1. Ge2Sb2Se5 (space group Cm, #8): GGA-PBEsol cell volume per atom 25.0 Å3/atom
2. PdAuAg2 (space group Pmm2), -3% biaxial strain in the (001) plane: EAM (force field) cell volume per atom 15.9 Å3/atom
3. hexagonal diamond Si (space group P63/mmc), +1.2% uniaxial strain along [1-100]: GGA-PBEsol cell volume per atom 20.2 Å3/atom; vs experiment: unstrained Si (Fd-3m): volume 20.02 Å³/atom (298 K, diffraction)
4. GaB2Al3N6 (space group P31m): GGA-PBEsol cell volume per atom 8.9 Å3/atom
5. Ti2TaZrSi4 (space group Pmmm, #47): PET-MAD-S 1.6 (machine-learned potential) cell volume per atom 15.7 Å3/atom
6. MgAl2CGe (space group P3m1), at 4.5 GPa: GGA-PBEsol cell volume per atom 14.7 Å3/atom
7. SnCd3Te4 (space group Imma, #74): GGA-PBE cell volume per atom 29.6 Å3/atom
8. GaNi3MnSi (space group Pmma, #51): GGA-PBE cell volume per atom 11.8 Å3/atom
9. WPtCu2O6 (space group R-3, #148): GGA-PBEsol cell volume per atom 10.5 Å3/atom
10. Cu2La (space group P6/mmm, #191): GGA-PBEsol cell volume per atom 19.8 Å3/atom; vs experiment: volume 20.76 Å³/atom (diffraction)
11. ordered Mg0.25Zn0.75O (space group Cm, #8), 46% unlike-species pairs, Cm ordering: SevenNet-0 (machine-learned potential) cell volume per atom 12.4 Å3/atom
12. L11 CuNi: LDA cell volume per atom 10.4 Å3/atom
13. 2H-SnS2 (space group P-3m1), at 3 GPa: PET-MAD-S 1.6+D3(BJ) (machine-learned potential) cell volume per atom 21.3 Å3/atom
14. ordered ScIn0.5Al0.5O3 (space group R3, #146), -1% (0001) biaxial strain: r²SCAN cell volume per atom 10.9 Å3/atom
15. B2 SiRu: LDA cell volume per atom 12.2 Å3/atom
16. TaBiO4 (space group P-4m2, #115): PET-OMat-S (machine-learned potential) cell volume per atom 12.7 Å3/atom; vs experiment: TaBiO4 (Pnna): volume 13.72 Å³/atom (diffraction)
17. ZnMg2O3 (space group P-3m1, #164), [0001] axis strained uniaxially by -2%: GGA-PBEsol cell volume per atom 9.4 Å3/atom
18. NbScCa2O6 (space group P4/mmm, #123): GGA-PBE cell volume per atom 13.2 Å3/atom
19. Pb2ZrSnO6 (space group Amm2), at 9 GPa: r²SCAN cell volume per atom 13.5 Å3/atom
20. SnSi7Ge8 (space group Cm), +2.4% biaxial strain in the (100) plane: MACE-MPA-0 (machine-learned potential) cell volume per atom 23.3 Å3/atom
21. tetragonal perovskite TiPbO3, [110] axis strained uniaxially by +1.5%: GGA-PBE cell volume per atom 14.0 Å3/atom; vs experiment: unstrained TiPbO3 (P4mm): volume 12.62 Å³/atom (298 K, diffraction)
22. Al5BN6 (space group R3, #146), [0001] axis strained uniaxially by -1.2%: PET-MAD-S 1.6+D3(BJ) (machine-learned potential) cell volume per atom 9.4 Å3/atom
23. ordered Si2.5Ge0.5Sb4 (space group Pm, #6): PET-OMat-S (machine-learned potential) cell volume per atom 33.1 Å3/atom
24. In2GaTe2Se (space group Immm), at 1 GPa: GGA-PBEsol cell volume per atom 25.8 Å3/atom